Calculated properties

According to DFT-LDA, hexagonal La2O2S (10-11) (film thickness 12.4 Å) (remark: doubtful: it includes the strain energy of another functional's geometry) has a surface energy of 0.8 J/m2.

At the DFT (PBEsol) level, a neutral Al vacancy (next to 8 Al, 1 Nb and 3 Ti) in TiNbAl6 (C2/m) (24-atom cell) shows a density of states within about 0.4 eV of the Fermi level of 0.494 states/eV per atom.

At the HSE06@PBE level, a two-dimensional (2D) nanosheet of ordered GaTe0.5Se0.5 (P3m1) (4-layer) shows a computed smallest direct gap of 0.972 eV. Experimentally, GaTe0.5Se0.5 (alloy, monoclinic, C2/m) has a band gap of 1.8 eV (nanostructure, photoluminescence).

According to r2SCAN meta-GGA, AlB2-type HfB2 has a density of states within about 0.4 eV of the Fermi level of 0.086 states/eV per atom, a shear modulus (Hill average) of 253.2 GPa, a Young's modulus (Hill average) of 574.5 GPa, an elastic constant C11 of 626.0 GPa, an elastic constant C12 of 66.93 GPa and an elastic constant C13 of 128.5 GPa. When it is measured, the shear modulus is 236 GPa (hexagonal, average shear modulus) and the Young's modulus is 500 GPa (polycrystal).

At the DFT-LDA level, RuMgO3 (R3c) (remark: doubtful: it includes the strain energy of another functional's geometry) shows an energy of formation of -2.0 eV/atom.

At the PBE+D3(BJ) level, Cd2CaP2 (P-3m1) shows a computed smallest direct gap of 0.859 eV. Measurements on it find a band gap of 1.58 eV (powder, photoluminescence).

According to DFT-LDA, a neutral Mo-site vacancy (VMo) in GaMoAs (Fmm2) (+0.8% biaxial strain in the (110) plane, 27-atom supercell) has a density of states within about 0.4 eV of the Fermi level of 0.300 states/eV per atom.

According to r²SCAN+rVV10, a neutral Si-site vacancy (VSi) (next to 1 Ge and 3 Si) in ordered Ge0.25Si0.75 (P3m1) (Si-rich case, periodic cell with 72 atoms) (remark: doubtful) has a defect formation energy of 3.4 eV.

According to optB88-vdW, ordered Hf0.5Ti0.5O2 (100) (I-4m2) (film thickness 7.8 Å) (remark: doubtful: it includes the strain energy of another functional's geometry) has a surface energy of 1.0 J/m2.

According to MEAM (force field), NiCoFe2 (Pmma) (remark: doubtful: it relaxed to a cell whose proportions differ from the given one's by over 8%; without LO-TO splitting) has a top optical phonon of 341 cm-1.

According to HSE06 hybrid DFT, ordered Ga0.2Al0.8P (100) (I-4m2) (film thickness 3.9 Å) has an ionization energy of 6.5 eV.

At the PBE+D3(BJ) level, GaB2N2As (Cm) (remark: doubtful: the gap is so narrow that the bands may be inverted) shows a hole mass (harmonic mean over directions) of 0.322 m_e.

At the DFT (PBEsol) level, Ca4PSbO (100) (I4mm) (film thickness 11.3 Å) shows a surface energy of 0.9 J/m2.

At the r²SCAN+D3(BJ) level, Sb substituting for Te in trigonal Te (P3221) (3.7% Sb) shows a lattice constant a of 4.533 Å, a lattice constant c of 5.938 Å, a mean distance from the doped site to its 2 nearest neighbours of 2.896 Å and a change in volume per atom of 2.725 %.

At the PBE+D3(BJ) level, a neutral Te-on-Se antisite (next to 1 Bi and 2 Sb) in Bi2Sb2Se3Te3 (P1) (30-atom cell) shows a mean outward shift of the defect site's first shell of neighbours of 0.070 Å and a largest shift of a host atom of 0.085 Å.

According to DFT (PBE), BaClBr (100) (P4/nmm) (film thickness 7.4 Å) has a surface energy of 0.2 J/m2.

At the r²SCAN+SOC level, Zn3CdPt3Li (P-4m2) shows a density of states within about 0.4 eV of the Fermi level of 0.316 states/eV per atom.

At the DFT (PBEsol) level, a neutral Ga vacancy in GaAl3N4 (P-43m) (32-atom cell) shows a mean outward shift of the defect site's first shell of neighbours of 0.162 Å and a largest shift of a host atom of 0.162 Å.

At the HSEsol level, marcasite-type RuSb2 (010) (Pnnm) (film thickness 10.0 Å) (remark: doubtful: the step to a band edge, which was taken from another method's bands, may not hold here) shows a computed band gap of 0.0 eV. In experiments on bulk RuSb2 (Pnnm), the band gap is 0.3 eV (powder, 300 K, thermal activation of conductivity).

According to r²SCAN+D3(BJ), ordered Hf0.5Ti0.5S2 (P2/m) has a hole mass (harmonic mean over directions) of 0.640 m_e.

According to DFT (PBE), In2Si2O7 (C2/m) (remark: doubtful: it includes the strain energy of another functional's geometry) has an energy of formation of -2.2 eV/atom.

According to DFT (PBEsol), the (11-20) surface of ferroelectric LiNbO3 (R3c) (7.7 Å film) has an ionization energy of 7.2 eV.

At the HSEsol level, ordered Mg0.4Cd0.2Hg0.4S (100) (I-4m2) (film thickness 8.2 Å) (remark: doubtful: the cells may differ in a second way, such as a distortion that only some of them made, so their differences needn't come from the stated change) shows an electron affinity of 4.1 eV.

According to PET-OMat-S (machine-learned potential), ordered GeS0.5Se0.25Te0.25 (Cm) (remark: doubtful: it relaxed to a cell whose proportions differ from the given one's by over 8%) has a shear modulus (Hill average) of 15.95 GPa, a Young's modulus (Hill average) of 40.41 GPa, a Poisson's ratio (Hill average) of 0.267, a longitudinal speed of sound in a polycrystal of 3.219 km/s, a transverse speed of sound in a polycrystal of 1.815 km/s and an elastic Debye temperature of 208.2 K.